Calculated properties

Compound  Space group  Method  Result  measured
CoHfO₃  P6₃cm, No. 185  r²SCAN+U  volume 11.5 Å³ per atom  -
Ti₇Ge  P-6m2, No. 187  r2SCAN  calculated band gap 0.00 eV  -
MgV₂O₄  I4₁/a, No. 88  r²SCAN+U  largest atomic moment 1.51 μB; magnetisation 0.00 T; lead of parallel spins over the best other order -24 meV per magnetic atom  MgV2O4 (tetragonally distorted spinel, I-4m2): ordered moment = 0.47 μB (for V, neutron diffraction)
MnCoIr₂  P6₃/mmc, No. 194  r2SCAN  density 15.34 g/cm³; energy above competing phases 138 meV/atom; cohesive energy 5.66 eV/atom; states at Fermi level 0.66 per eV per atom  -